tetragonal Cl1 Fe1 O4 W1 (P4/nmm, #129) / DFT (r2SCAN) / largest atomic moment 3.83 μB / magnetisation 0.00 T / lead of parallel spins over the best other order -23.6 meV per magnetic atom
Ti2TaCo6Ge3 (I4/mmm) / DFT (r2SCAN) / largest atomic moment 1.28 μB / magnetisation 0.54 T / size of the spin polarisation at Fermi level 100 % / lead of parallel spins over the best other order 104 meV per magnetic atom
trigonal B11 O10 S7 Si2 (P3, #143) / r2SCAN+rVV10 / volume 13.2 Å³ per atom
WTeO6 (R-3) / hybrid DFT (HSE06) / calculated band gap 3.39 eV
orthorhombic I4 K1 Mn1 (Fdd2, #43) / DFT-PBE / density 3.04 g/cm³ / energy above competing phases 44 meV/atom / cohesive energy 2.35 eV/atom
orthorhombic aluminium oxychloride (Pca21, #29) / hybrid DFT (HSE06) / calculated band gap 5.62 eV
cubic Nb1 Pb1 Rh1 (F-43m, #216) / DFT (r2SCAN) / formation energy -0.26 eV per atom
LiZnSbO4 (C2/m) / DFT (r2SCAN) / volume 10.6 Å³ per atom
monoclinic B2 Cu1 Mn1 O8 (C2, #5) / DFT-PBE / net magnetic moment 0.00 μB per atom
monoclinic cesium ferrate (C2/m, #12) / r2SCAN+U / volume 21.3 Å³ per atom
orthorhombic Cl5 H1 K2 V2 (Amm2, #38) / r2SCAN+U+rVV10 / largest atomic moment 1.92 μB / magnetisation 0.00 T
Cu2ZnSnS4 (Pc) / r2SCAN+rVV10 / formation energy -0.57 eV per atom [observed: Cu2ZnSnS4 (I-4): formation enthalpy -468 kJ/mol (at 298 K, by reaction calorimetry from simple sulphides)]